When cubic Pb2NiWO6 [No. 225] ([001] axis strained uniaxially by +2%) is calculated with HSE06, the calculated VBM–CBM gap is 3.45 eV.

When tetradymite-type Sb2SeTe2 (+3% (0001) biaxial strain) is calculated with LDA+SOC, the calculated VBM–CBM gap is 0.00 eV. In the lab, unstrained Sb2SeTe2 (R-3m) shows a band gap of 0.34 eV (296 K, optical transmission).

When NbTaAg2 [Imm2] (at 3 GPa) is calculated with GGA-PBEsol, the calculated VBM–CBM gap is 0.00 eV.

We ran r²SCAN on monoclinic Al5PAs2Sb2 [No. 8] and found that its calculated VBM–CBM gap is 1.28 eV.

We ran SCAN on rhombohedral ordered Hg0.5Zn0.5Se [No. 160] (+2% biaxial (0001) strain at constant perpendicular cell length) (remark: doubtful: so small a gap may close between the k-points) and found that its calculated VBM–CBM gap is 0.03 eV.

When 8H-SiC ([0001] axis strained uniaxially by -1.5%) is calculated with r²SCAN, the calculated VBM–CBM gap is 2.05 eV. In the lab, unstrained SiC (8H, P63mc) shows a band gap of 2.86 eV (indirect, exciton gap).

When rhombohedral ordered ZnS0.5Te0.5 [No. 160] (+0.8% (0001) biaxial strain) is calculated with HSE06@PBE, the calculated VBM–CBM gap is 1.15 eV. Experimentally, unstrained ZnS0.5Te0.5 (alloy) has a band gap of 2.36 eV.

We ran r²SCAN on GeSi3 [Fmm2] (on the lattice of SnSi3) and found that its calculated VBM–CBM gap is 0.00 eV.